Simulation summary

- indium gallium zinc oxide (R3m, rhombohedral), neutral antisite gallium on the indium sublattice, calculated in a cell of 28 atoms: PBE0 calculated widest gap near the Fermi level 3.616 eV, calculated gap between filled and empty levels 3.616 eV [observed: undoped InGaZnO4 (R-3m): band gap 3.5 eV (single crystal)]
- TiSi2-type titanium digermanide, (010) surface plane, 10.7 Å slab: DFT-PBEsol work function 4.61 eV
- magnesium cadmium zinc oxide MgCdZn$_2$O$_4$ (Cm, monoclinic), (010) surface plane, 8.4 Å slab: DFT-PBE calculated smallest direct gap 1.332 eV
- cadmium mercury iodide CdHgI$_4$ (P$\bar{4}$m2, tetragonal), neutral hydrogen interstitial defect, 24-atom simulation cell, with respect to the elemental phases: DFT (LDA) (remark: doubtful: it includes the strain energy of another functional's geometry) defect formation energy 1.27 eV
- TiMg$_2$GeO$_6$ (R3, rhombohedral), neutral antisite magnesium on the germanium sublattice, calculated in a cell of 40 atoms: AM05 net spin moment of the cell 2 μB, largest spin moment on one atom 0.214 μB
- gold diantimonide (Pa$\bar{3}$, cubic): DFT-PBE volume 26.0 Å³ per atom [observed: volume 24.60 Å³/atom (diffraction)]
- thorium monoantimonide, (001)-oriented film, approximately 13 Å thick: r2SCAN+rVV10 work function 3.70 eV
- magnesium monoxide (Fm$\bar{3}$m, cubic), (001) surface plane, 4.2 Å slab: MACE-MPA-0 (machine-learned potential) surface energy 0.73 J/m² [observed: surface energy 1.2 J/m² (rock-salt, (001) face)]
- barium lead tin oxide BaPbSn$_2$O$_6$ (Pmm2, orthorhombic): LAK mean electron mass 0.26 electron masses
- zinc blende aluminium arsenide (F$\bar{4}$3m, cubic), (110) surface plane, 14.1 Å slab: PBE+D3 electron affinity 4.39 eV [observed: AlAs (zincblende, F-43m): electron affinity 3.5 eV (298 K)]
- hafnon (hafnium(IV) silicate), (110) surface plane, 9.3 Å slab: DFT-r2SCAN electron affinity 3.18 eV
- magnesium cadmium zinc oxide MgCdZnO$_3$ (P$\bar{3}$m1, trigonal): SevenNet-l3i5 (machine-learned potential) elastic constant C44 52.23 GPa, Poisson's ratio (Hill average) 0.338
- LaPd2As2 (I4/mmm), (100) surface, 6.4 Å film: DFT-PBE calculated band gap 0.00 eV [observed: bulk LaPd2As2 (ThCr2Si2 type, collapsed tetragonal, I4/mmm): band gap 0 eV (a metal, no gap)]
- intermetallic TiNbCo$_4$ (F$\bar{4}$3m, cubic), substitutional tungsten impurity at the niobium site, site fraction 1/4: WC (remark: doubtful: it includes the strain energy of another functional's geometry) substitution energy 0.65 eV
- WGeSi, (110)-oriented film, roughly 9 Å in thickness, outermost Ge sites occupied by Pt: DFT-PBE mean distance to the nearest neighbour 2.609 Å, height between the outermost atoms 7.458 Å, distance from a replaced site to the nearest atom of the rest of the film 2.688 Å
- potassium tantalum oxide K$_3$TaO$_8$ (I$\bar{4}$2m, tetragonal), neutral potassium vacancy defect (4-fold site), calculated in a cell of 24 atoms: DFT-r2SCAN net spin moment of the cell 0.999 μB, largest spin moment on one atom 0.109 μB
- titanium molybdenum nitride TiMoN$_2$ (P$\bar{3}$m1, trigonal), (10$\bar{1}$0) surface plane, 9.8 Å slab: revPBE density of states within about 0.2 eV of the Fermi level 0.467 states/eV per atom
- AlB2-type HfB2 (P6/mmm), Al substituting for B, under +1.6% of biaxial strain in the (0001) plane, 1 in 16: DFT-PBEsol substitution energy 3.69 eV
- hexagonal germanium(IV) oxide, (0001) surface plane, 5.7 Å slab: DFT-PBE calculated band gap 2.17 eV [observed: bulk GeO2 (hexagonal, quartz type, P3121): band gap 6.6 eV]
- tungsten molybdenum silicide W$_3$MoSi$_8$ (P2/m, monoclinic), substitutional manganese impurity at the tungsten site (site 1 of 2), site fraction 1/6: DFT-r2SCAN (remark: doubtful: it includes the strain energy of another functional's geometry) substitution energy 0.82 eV
- nickelous bromide (R$\bar{3}$m, rhombohedral), two-dimensional (2D) nanosheet, N = 2 layers: DFT (LDA) electron affinity 5.63 eV
- Cd$_2$SSe (P3m1, trigonal): Stillinger-Weber (force field) volume 26.2 Å³ per atom
- ScInGa2N4 (Pm): DFT-PBE energy of formation -0.55 eV per atom
- copper chromium disulfide (R3m, rhombohedral), neutral hydrogen interstitial defect, calculated in a cell of 28 atoms: r2SCAN+rVV10 net spin moment of the cell 22 μB, largest spin moment on one atom 2.775 μB
- boron nitride, substitutional carbon impurity at the nitrogen site in a sheet, site fraction 1/16: PBE0+D4 ionization potential 6.68 eV
- intermetallic Zr$_4$InGa (P$\bar{6}$m2, hexagonal): DFT-PBE density of states within about 0.4 eV of the Fermi level 0.958 states/eV per atom
- α-germanium(II) selenide, two-dimensional (2D) nanosheet, N = 4 layers: DFT-r2SCAN ionization potential 4.74 eV [observed: GeSe (orthorhombic (GeS-type, Pnma)): ionisation energy 5.47 eV (photoemission)]
- zirconium titanate (I$\bar{4}$m2, tetragonal): DFT-PBE (remark: doubtful: it includes the strain energy of another functional's geometry) energy of formation -3.20 eV per atom [observed: ZrTiO4 (alloy, Pbcn): formation enthalpy -2024 kJ/mol (298 K, oxide-melt solution calorimetry)]
- monoclinic copper germanium sulphide: PW91 (remark: doubtful: it includes the strain energy of another functional's geometry) energy of formation -0.33 eV per atom [observed: formation enthalpy -213.7 kJ/mol (298 K, EMF with Cu4RbCl3I2 solid electrolyte)]
- PtSn$_2$S$_3$Se$_3$ (Cm, monoclinic): r2SCAN+rVV10 energy of formation -0.51 eV per atom
- CaH2 (Fm-3m), (110) surface, 22.8 Å film: WC (remark: doubtful: it includes the strain energy of another functional's geometry) surface energy 0.63 J/m²
- MgZnSe2 (R3m), (11-20) surface, 8.1 Å film: HSE06@PBE electron affinity 3.22 eV